With RPBE, we obtain for a (001) slab of Pd5InP in #123 an adsorption energy of H by RPBE of -0.21 eV, an adsorption energy of S by RPBE of -0.53 eV and an adsorption energy of H less that of S by RPBE of 0.33 eV. As measured, TiOF (rutile, P42/mnm) has a density of 4.22 g/cm³ (X-ray density, X-ray cell). Calculations on TiOF (titanium(III) oxyfluoride) in #14 with r2SCAN+D4 yield a density of 4.02 g/cm³ and an energy above competing phases of 18 meV/atom. Calculations on a (001) slab of tetragonal tungsten disilicide in #139 with r2SCAN yield a surface energy of 2.7 J/m2. Calculations on arsenic-doped WSe2 with a dopant concentration of 10^17.5 cm⁻³, grown at 1025 °C and anion share 0.5 with VASP (PBEsol) (remark: an upper limit) yield a log10 of the compensating charge per cm³ of 12. Calculations on Br|Ge2Si3|H at +1% strain with 25×10¹² electrons per cm² with r2SCAN yield a Stark shift of the gap of 182 meV and a capacitance-equivalent thickness of 1.57 nm. With r2SCAN+rVV10, we obtain for CaSnO3 (calcium stannate) in #148 an energy of formation of -2.6 eV/atom. Calculations on interstitial O in ZrPtAu in Pnma with r2SCAN yield a binding energy of one added O atom of 1.21 eV, a volume that one added O atom takes up of 9.9 Å³ and a change of the cell's net moment with one O atom added of 0.00 μB. Experiment gives Nb3Os (Pm-3n) a volume of 16.93 Å³/atom (diffraction). With r2SCAN, we obtain for A15 Nb3Os in Pm-3n a volume of 17 Å³/atom.